Simulation summary

tetragonal Al3Ru4Ti (P4/mmm, No. 123)
functional: PET-OMat-S (machine-learned potential)
lowest optical phonon frequency at Γ (imaginary shown as negative): 113.5 cm^-1

ilmenite NiO3Ti
functional: r²SCAN
remark: not the ground state
magnetic moment per atom: 0.40 μB per atom
measured: saturation moment per atom 0.446 μB (in a saturating field, 1.5 K, pulsed-field magnetisation)

monoclinic Mo2S4Te2W (Cm, No. 8), uniaxial strain ∥ [010]: +2%
functional: optB86b-vdW
calculated band gap: 0.70 eV

cubic Ba2O6SbSc (Fm-3m, No. 225)
functional: GGA-PBEsol
calculated lowest direct band-gap energy E_dir: 3.540 eV
measured: band gap 4.2 eV (powder, diffuse reflectance)

Cs2Te5 (C2/m)
functional: HSE
calculated lowest direct band-gap energy E_dir: 1.313 eV

cubic Cl3PSr3 (Pm-3m, No. 221)
functional: GGA-PBEsol
ΔE_f: -2.09 eV atom⁻¹

trigonal AgGa2Ni2 (P-3m1, No. 164)
functional: r2SCAN-L
ΔE_f: -0.12 eV atom⁻¹

tetragonal AgBHg2S4 (I-4, No. 82)
functional: TASK
CBM effective mass: 0.16 m₀